Calculated properties

HSE06 gives ordered Sr₀.₇₅Ca₀.₂₅F₂ in No. 221 a computed least direct gap of 8.97 eV.
HSE06 predicts that BaSr₂SiO in No. 74 has a computed least direct gap of 0.55 eV.
HSE06 gives NaBeF3 in Cc a computed least direct gap of 8.94 eV.
HSE06 predicts that TlInSiF₆ in No. 156 has a computed least direct gap of 5.02 eV and a computed band gap with spin-orbit coupling of 4.66 eV.
HSE06 gives Li₂GeS₃ in No. 44 a computed least direct gap of 2.39 eV.
r2SCAN gives CaBi₂Br₂ in No. 164 a computed least direct gap of 0.84 eV.
HSE06 predicts that BiHgSbS4 in Cm has a computed least direct gap of 1.52 eV.
HSE06 predicts that Ba2In2O5 in Ima2 has a computed least direct gap of 2.19 eV. Experiment gives it an optical gap of 2.94 eV (at an unstated temperature, by diffuse reflectance spectroscopy, on a polycrystal).
HSE06 predicts that Ba2CaSeO6 in Fm-3m has a computed least direct gap of 4.26 eV.
HSE06 gives WO₃ in No. 157 a computed least direct gap of 4.29 eV. Measurements on WO3 (P21/c) find a smallest direct gap of 3.5 eV (direct optical gap, photoelectrochemical).
HSE06 gives cubic perovskite AgMgF₃ in No. 221 a computed least direct gap of 4.93 eV.
HSE06 gives PbZrO3 in R3c a computed least direct gap of 4.13 eV.
HSE06 predicts that LiHfNSe in No. 59 has a computed least direct gap of 2.58 eV.
HSE06 predicts that CsCN in No. 160 has a computed least direct gap of 7.01 eV.
HSE06 predicts that Rb₆Zn₂O₅ in No. 12 has a computed least direct gap of 2.98 eV.
HSE06 gives Li2SrHfF8 in I-4 a computed least direct gap of 9.52 eV.